Simulation summary

K2FeO3 (Cmcm)
functional: r2SCAN
remark: the magnetic order is undecided
net magnetization: 0.0 Bohr magnetons per atom

Fr2SnAs2 (Ibam)
functional: r2SCAN+rVV10
mean atomic volume: 41 Å3/atom

Mn3Os (Immm)
functional: r2SCAN
mean atomic volume: 14 Å3/atom

CrVO3 (R-3)
functional: PBE
bulk modulus: 206 GPa

RbY2F7 (Cmmm)
functional: HSE06
net magnetization: 0.0 Bohr magnetons per atom

CuGaGeS4 (P2)
functional: r2SCANh
net magnetization: 0.0 Bohr magnetons per atom

Hf4TaAu5 (P4/n)
functional: PBE
mean atomic volume: 19 Å3/atom

MnI2·2H2O (C2/m)
functional: r2SCAN+U+rVV10
net magnetization: 0.0 Bohr magnetons per atom

NaAuTe (P6_3/mmc)
functional: HSEsol
density ρ: 7.44 g/cm³
signed distance to the hull of all other phases (positive above): -11 meV per atom

NaCuFe2Se4 (Cm)
functional: r2SCAN
maximum altermagnetic spin splitting: 0.33 eV
avg. altermagnetic splitting ΔE_avg: 0.080 eV
altermagnetic (AM) stabilisation energy ΔE = min(E_non-AM) − min(EAM): 0.3 meV per magnetic atom

SrRh2Ge (R-3m)
functional: r2SCAN
mean atomic volume: 18 Å3/atom

wurtz-stannite Li2CdGeS4
functional: DD-r2SCANH with spin-orbit coupling
calculated bandgap energy: 4.2 eV
observed: optical gap = 3.1 eV (at an unstated temperature, by diffuse reflectance)

AcSn2Br7 (P21/m)
functional: r2SCAN+rVV10
ΔHf: -1.4 eV/atom

Na2RuVO6 (P1)
functional: r2SCAN
net magnetization: 0.0 Bohr magnetons per atom

CuTeCl (C2)
functional: r2SCAN+rVV10
net magnetization: 0.0 Bohr magnetons per atom

LuTaN2 (P6_3/mmc)
functional: r2SCAN
mean atomic volume: 12 Å3/atom